First-principles data

Ag2GeS3(010) surface (Imm2, orthorhombic), 11.6 Å film; DFT (LDA); calculated Eg 0.0 eV; vs lab value: bulk Ag2GeS3 (Cmc21): band gap 1.98 eV (optical absorption edge)
YScSi (I4/mmm), (100) surface, 6.3 Å film; r2SCAN+D3(BJ); calculated Eg 0.0 eV
Sn4PSe3(100) surface (I4/mmm, tetragonal), 11.6 Å film; DFT-HSE06; mean density of states in a window of roughly ±0.2 eV centred on EF 0.298 states/eV per atom
Ag3In5Sn (Cm, monoclinic), neutral In vacancy defect (Vac_{In}) (site 2 of 5), 27-atom cell; SCAN+rVV10; mean density of states in a window of roughly ±0.4 eV centred on EF 0.396 states/eV per atom
Ti3Te2 (I4/mmm, tetragonal); mBEEF; mean density of states in a window of roughly ±0.2 eV centred on EF 0.751 states/eV per atom
Ba4GeTeIBr (P2/m, monoclinic); HSEsol (remark: doubtful: it includes the strain energy of another functional's geometry); mixing enthalpy with respect to P2/m Ba4GeTeI2 and P2/m Ba4GeTeBr2 -7.381 meV/atom
Mo4Al3SiGe4 (Imm2, orthorhombic); DFT-r2SCAN; mean density of states in a window of roughly ±0.4 eV centred on EF 0.490 states/eV per atom; mixing enthalpy with respect to I4mm MoAlGe and I4mm MoSiGe -11.19 meV/atom
CdHg2S3(100) surface (Cmc2_1, orthorhombic), 12.4 Å film; DFT-PBEsol; γ_surf 0.2 J m⁻²